* Ta2Te3 [C2/m], +0.5% biaxial strain in the (001) plane: r2SCAN+D3(BJ) volume 26.5 Å³/atom; vs experimental value: unstrained Ta2Te3 (C2/m): volume = 25.83 Å³/atom (diffraction)
* tetragonal scheelite bismuth orthovanadate, +1.6% biaxial strain in the (001) plane: HSE06 volume 12.8 Å³/atom; vs experimental value: unstrained BiVO4 (Pbcn): volume = 13.44 Å³/atom (diffraction)
* CaS2 [Pna21]: rev-vdW-DF2 elastic Debye temperature 342.9 K
* CrAg3Te4 [P-43m]: PBEsol density of states within about 0.2 eV of the Fermi level 0.448 states/eV per atom, spin polarisation near the Fermi level 58.11 %, largest spin moment on one atom 1.865 μB
* CoGaAl [P42/mmc], +3% uniaxial strain along [001], other dimensions held: LDA (VWN) density of states within about 0.2 eV of the Fermi level 0.537 states/eV per atom
* Co2NiCuAl4 [Pmm2]: optB88-vdW theoretical band gap 0.00 eV
* Fe5Sn [P-3m1], -4.5% biaxial strain in the (0001) plane: r²SCAN density of states within about 0.2 eV of the Fermi level 0.582 states/eV per atom, spin polarisation near the Fermi level -35.87 %, largest spin moment on one atom 2.789 μB, energy relative to the unstrained cell 62.00 meV/atom, mean in-plane stress, positive in tension -16.95 GPa
* VN2S6 [R3]: PBEsol+DMFT largest lasting moment of a d shell in the paramagnet 0.155 μB, largest instantaneous moment of a d shell 1.786 μB, mass enhancement of the quasiparticles 1.067